Computed values

Q: What does r²SCAN+D3 give for Nd2Ti2O7 (P21)?
A: The a-axis lattice constant is 7.659 Å, the cell parameter along the b axis is 5.470 Å, the c is 13.038 Å and the β is 98.52 deg.
In experiments on it, a = 7.675, b = 5.466, c = 13.005 Å (monoclinic layered perovskite, ceramic, X-ray diffraction, on the paper's own axes).

Task: estimate the r²SCANh result for pyrite-type SiP2 (Pa-3).
Answer: a-axis lattice constant 5.709 Å
Experimentally, it has a = 5.691 Å (diffraction).

Q: What does AM05 give for C15 GdFe2 (Fd-3m)?
A: The a-axis lattice constant is 7.119 Å.
Experiment gives it a = 7.36 Å (degassed in ultrahigh vacuum at about 950 C).

Q: What does GGA-PBEsol give for MnSn2 (I4/mcm)?
A: The a-axis lattice constant is 6.511 Å and the c is 5.327 Å.
In the lab, it shows a = 6.66 Å (tI12).

Q: What does optB88-vdW give for FeSi-type ReSi?
A: The a-axis lattice constant is 4.815 Å.
Measurements on ReSi (P213) find a = 4.775 Å (FeSi type).

Task: estimate the PBE+D3 result for Heusler GaHfPd₂.
Answer: a-axis lattice constant 6.358 Å

Q: What does vdW-DF-cx give for almandine garnet Al₂Fe₃O₁₂Si₃?
A: The a-axis lattice constant is 11.517 Å.
As measured, it has a = 11.526 Å (almandine).

Q: What does optB86b-vdW give for MnP-type GePt (Pnma)?
A: The a-axis lattice constant is 5.795 Å, the cell parameter along the b axis is 3.728 Å and the c is 6.129 Å.
Experimentally, it has a = 5.719, b = 3.697, c = 6.084 Å (diffraction, on the paper's own axes).

Q: What does RPBE give for orthorhombic BaI2 (Pnma) (remark: it relaxed far from the starting structure)?
A: The a-axis lattice constant is 9.094 Å, the cell parameter along the b axis is 5.678 Å and the c is 11.508 Å.
As measured, it has a = 8.922, b = 5.304, c = 10.695 Å (quoted from Brackett et al., on the paper's own axes).

Task: estimate the GGA-PBE result for tetragonal AgInS₂.
Answer: a-axis lattice constant 5.926 Å and c 11.506 Å
Measurements on it find a = 5.82, c = 11.17 Å (chalcopyrite, 298 K).

Q: What does MS2 give for perovskite F₃KMg (Pm-3m)?
A: The a-axis lattice constant is 3.982 Å.
Experiment gives F3KMg (Pm-3m) a = 3.973 Å (perovskite, pseudocubic one-formula cell).

Q: What does LDA give for CaMg2 (P63/mmc)?
A: The a-axis lattice constant is 6.091 Å and the c is 9.843 Å.
Experiment gives it a = 6.232, c = 10.12 Å (MgZn2 type (C14)).